Simulation summary

formula & space group & case & method & mean atomic volume [Å³/atom] & observed \\
\hline
AlTaO4 & Cmmm & - & SevenNet-0 (machine-learned potential) & 10.6 & AlTaO4 (C2/m): volume = 11.73 Å³/atom (diffraction) \\
BiSbSeTe2 & R3m & - & r²SCAN+D3(BJ) & 31.8 & - \\
ordered Sn$_{0.5}$Ge$_{0.5}$O & Cm & - & rev-vdW-DF2 & 16.6 & - \\
ordered Ga$_{0.625}$Al$_{0.375}$As & P3m1 & P3m1 chemical order, 38% hetero-pairs & PET-MAD-S 1.6 (machine-learned potential) & 22.9 & - \\
MnP & P63/mmc & - & SevenNet-0 (machine-learned potential) & 13.3 & MnP (Pnma): volume = 12.34 Å³/atom (diffraction) \\
Ta$_{3}$AlC$_{2}$ & P6$_{3}$/mmc & uniaxial strain ε = +1% along [1$\bar{1}$00] & GGA-PBE & 13.5 & unstrained Ta3AlC2 (P63/mmc): volume = 13.32 Å³/atom (293 K, diffraction) \\
HfZrSiGeO8 & Cm & - & MACE-MPA-0 (machine-learned potential) & 12.1 & - \\
rocksalt AlN & - & -1% (001) biaxial strain & MEAM (force field) & 8.5 & unstrained AlN (P63mc): volume = 10.43 Å³/atom (diffraction) \\
Fe5Co3PtNi & Amm2 & - & PET-OMat-S (machine-learned potential) & 11.8 & - \\
Sn₃SSeTe & P3m1 & - & GGA-PBEsol & 26.9 & - \\
T2-MgAl$_{2}$C$_{2}$ & - & -0.8% (11$\bar{2}$0) biaxial strain & DFT-LDA & 11.0 & unstrained MgAl2C2 (P-3m1): volume = 11.49 Å³/atom (298 K, diffraction) \\
Hf$_{3}$MoN$_{4}$ & Cmmm & - & GGA-PBEsol & 11.0 & - \\
Ni4SiPd3 & Pm & spins alternating (010) planes & GGA-PBEsol & 12.1 & - \\
InGaAlSb$_{3}$ & Imm2 & - & PET-OMat-S (machine-learned potential) & 32.2 & - \\
galena (PbS) & Fm-3m & - & GGA-PBEsol & 25.6 & volume = 25.91 Å³/atom (150 K, diffraction) \\
ordered W$_{0.5}$Mo$_{0.5}$S$_{3}$ & P4/mmm & - & GGA-PBEsol & 24.9 & - \\